HSE06 gives a Ga<sub>Ge</sub> center (site 2 of 2) in As4 Cd1 Ge2 Zn1 (I-4) (1/8 substitution) a theoretical widest gap near the Fermi level of 0.755 eV and a theoretical gap between filled and empty levels of 0.000 eV.

PBEsol gives the (110) Co2 Fe1 surface (C2/m) (t<sub>film</sub> = 6.8 Å) a work function of 4.71 eV.

r2SCAN predicts that Br7 Mn2 Rb3 (I4/mmm) (remark: not the ground state) has a formation energy of -1.74 eV per atom.

r2SCAN predicts that the (100) Ag2 Au1 surface (Immm) (t<sub>film</sub> = 8.5 Å) has a theoretical band gap of 0.00 eV.

r2SCAN gives a Ge<sub>In</sub> center (site 1 of 5) in Ga1 In5 P1 Sb5 (Cm) (1/15 substitution) a lattice constant a of 14.88 Å, a lattice constant b of 4.497 Å, a lattice constant c of 12.77 Å, a mean distance from the doped site to its 4 nearest neighbours of 2.736 Å and a change in volume per atom of -0.521 %.

HISS predicts that the (10-11) surface of TiAg2 (P6/mmm) (8.9 Å film) (remark: doubtful: it includes the strain energy of another functional's geometry) has a surface energy of 1.17 J/m².

PBEsol predicts that a neutral O vacancy in SrMgIrO6 (P312) (27-atom cell, from the pure elements) has a formation energy of 0.93 eV.

PBEsol gives Cs1 K1 O4 Pt2 (Amm2) (remark: without LO-TO splitting) a highest zone-center phonon of 632 cm⁻¹.

vdW-DF-cx gives Ni1 Ru4 (Immm) (remark: doubtful: it includes the strain energy of another functional's geometry) a formation energy of 0.11 eV per atom.

HSE06 predicts that a Ta<sub>Nb</sub><sup>0</sup> center in Nb1 O5 Ta1 (C2) (supercell size: 28 atoms, reference: pure elements) (remark: doubtful: it includes the strain energy of another functional's geometry) has a formation energy of -0.54 eV.

r2SCAN predicts that a slab model of the (110) surface of Ir1 Nb2 Pd1 (about 8 Å thick, with vanadium in place of the outermost niobium) has a density of states within about 0.2 eV of the Fermi level of 0.848 states/eV per atom.

HSE06 predicts that the (010) surface of In2TiF6 (C2/m) (15.0 Å film) has an ionization energy of 6.47 eV.

PBEsol predicts that the (010) surface of Pb3SSe2 (P21/m) (4.3 Å film) has an ionization energy of 4.79 eV.

HISS gives the (11-20) Ba1 La1 N1 O1 surface (R3m) (t<sub>film</sub> = 9.4 Å) an ionization energy of 2.80 eV.

vdW-DF-cx predicts that the (001) Au1 Cu1 In1 surface (I4/mmm) (t<sub>film</sub> = 13.6 Å) has a work function of 4.23 eV.

PBEsol predicts that Al3 Mg3 Zn1 (P6<sub>3</sub>/m) has a lowest optical phonon at the zone centre (negative if imaginary) of 83.13 cm⁻¹.

PBEsol predicts that a V<sub>Ti</sub><sup>0</sup> center in Cu1 Rh9 Ti2 (P4/mmm) (48 atoms per supercell) has a density of states within about 0.4 eV of the Fermi level of 1.023 states/eV per atom.

DD-RSH-CAM predicts that a neutral N vacancy (site 2 of 3) in InAl2N3 (Cc) (36-atom cell) has a theoretical widest gap near the Fermi level of 1.918 eV, a theoretical gap between filled and empty levels of 1.167 eV, a net spin moment of the cell of 1 μB and a largest spin moment on one atom of 0.070 μB.

PBEsol gives the (10-11) Ir6 Nb7 surface (R-3m) (t<sub>film</sub> = 13.4 Å) a surface energy of 2.94 J/m².

PET-MAD-S 1.6+D3(BJ) (machine-learned potential) predicts that MgTe (R-3m) has a volume of 32.3 Å³ per atom. Experiment gives MgTe (P63mc) a volume of 32.42 Å³/atom (diffraction).

r2SCAN gives the (001) Cu6 Ni1 surface (C2/m) (t<sub>film</sub> = 7.5 Å) a density of states within about 0.2 eV of the Fermi level of 0.407 states/eV per atom.

HISS+SOC gives La1 Li2 Te4 Y1 (P2/m) a theoretical widest gap near the Fermi level of 1.573 eV and a theoretical gap between filled and empty levels of 1.573 eV.

PET-OMat-S (machine-learned potential) gives a V<sub>Ir</sub><sup>0</sup> center (site 1 of 2) in Al2 Ir2 Mn1 Ni1 Ti2 (P-4m2) (supercell size: 32 atoms, reference: pure elements) a formation energy of 3.22 eV.

HSE06+D3(BJ) gives an I<sub>S</sub> center (site 1 of 3) in titanium trisulphide (P2<sub>1</sub>/m) (4.17% I-doped) a theoretical gap between filled and empty levels of 0.000 eV.